GeSbSe2F (No. 12) by HSE06+D3 -> magnetic moment 0.0 μ_B/atom
Ag3GaAl4 (No. 166) by r2SCAN meta-GGA -> magnetic moment 0.0 μ_B/atom
Cs2Bi3Sb (No. 166) by r2SCAN meta-GGA -> magnetic moment 0.0 μ_B/atom
Au2Sn2Si3P6 (No. 121) by r²SCAN+rVV10 -> magnetic moment 0.0 μ_B/atom
Bi2WO6 (No. 29) by r2SCAN meta-GGA -> magnetic moment 0.0 μ_B/atom
LaIr4Ge3P9 (No. 146) by r2SCAN meta-GGA -> magnetic moment 0.0 μ_B/atom
Pt2AuO6 (No. 136) by r2SCAN meta-GGA -> magnetic moment 0.0 μ_B/atom
LaCuPO (P4/nmm) by r²SCAN+rVV10 -> magnetic moment 0.0 μ_B/atom
orthorhombic KAlO2 by r²SCAN+rVV10 -> magnetic moment 0.0 μ_B/atom
CaY2Au6 (No. 139) by r2SCAN meta-GGA -> magnetic moment 0.0 μ_B/atom
CuBe2Al4 (Cmcm) by r2SCAN meta-GGA -> magnetic moment 0.0 μ_B/atom
BaFeO3 (No. 139) by r2SCAN meta-GGA -> magnetic moment 0.8 μ_B/atom; vs measured: BaFeO3 (cubic perovskite, Pm-3m): saturation moment per atom = 0.7 μB (powder, in a saturating field, magnetisation)
BiNiO3 (No. 19) by r²SCAN+U -> magnetic moment 0.0 μ_B/atom
MgInBr3 (No. 148) by r²SCAN+rVV10 -> magnetic moment 0.0 μ_B/atom
Al2CS (P-3m1) by HSE06+D3 -> magnetic moment 0.0 μ_B/atom
Hf3Ta2CuSn3 (No. 193) by r2SCAN meta-GGA -> magnetic moment 0.0 μ_B/atom
Sc2SbTe (No. 123) by r²SCAN+rVV10 -> magnetic moment 0.0 μ_B/atom
Mg2Hf2(CN2)3N2 (No. 166) by r2SCAN meta-GGA -> magnetic moment 0.0 μ_B/atom
Tb6BeI12 (No. 148) by r2SCAN meta-GGA (remark: 4f moments left out) -> magnetic moment 0.0 μ_B/atom
SrCuSF (P4/nmm) by r2SCAN meta-GGA -> magnetic moment 0.0 μ_B/atom
Te3Se3 (No. 146) by r2SCAN meta-GGA -> magnetic moment 0.0 μ_B/atom
ScTe (No. 187) by r2SCAN meta-GGA -> magnetic moment 0.4 μ_B/atom
LiSc2CoC4 (Immm) by GGA-PBEsol -> magnetic moment 0.0 μ_B/atom
MgBe4Se5 (No. 82) by r2SCAN meta-GGA -> magnetic moment 0.0 μ_B/atom